First-principles data

## Cs3Li3Sb2 [R-3m]
WC results
remark: doubtful
hole effective mass mh* harmonically averaged over directions: 1.272 m_0

## monoclinic Ag5Sn [#5]
vdW-DF3-opt2 results
DOS near EF (about ±0.2 eV): 0.283 states/eV per atom

## rhombohedral LuZnPO [#166]
HSE12 results
computed band-gap energy: 2.03 eV

## hexagonal ordered HfTa1.5Nb0.5N3 [#187]
DFT-PBEsol results
volume: 10.7 A^3/atom

## monoclinic Cu2CdPbS2Se2 [#5], +3.6% shear strain between [010] and [100]
SG4 results
DOS near EF (about ±0.2 eV): 0.245 states/eV per atom
energy difference ΔE with respect to the unstrained lattice: 2.353 meV per atom
shearing stress (τ): 0.906 GPa

## WO3 [P-421m]
PBE0 results
volume: 13.9 A^3/atom
experimental value: WO3 (P21/c): volume 13.22 Å³/atom (diffraction)

## tetragonal ordered Au2AgZn0.5Cd0.5 [#139], +2% uniaxial strain along [110]
DFT-PBEsol results
lowest zone-center optical phonon frequency (negative if imaginary): 55.72 cm⁻¹

## cubic SrInF6 [#225]
DFT-PBEsol results
remark: without LO-TO splitting
maximum zone-center phonon frequency (no LO-TO splitting): 510 cm⁻¹

## monoclinic Ti2Pt3 [#12]
DFT-HSE06 results
DOS near EF (about ±0.2 eV): 0.617 states/eV per atom

## tetragonal ordered AlP0.75As0.25 [#115], +0.8% uniaxial strain along [100]
revTPSS results
volume: 21.2 A^3/atom

## trigonal Ba3SrTa2O9 [#164], +1.2% biaxial strain in the (10-10) plane
DFT-PBEsol results
lowest zone-center optical phonon frequency (negative if imaginary): -105.5 cm⁻¹

## Au5Si [P-62m]
DFT-r2SCAN results
computed band-gap energy: 0.00 eV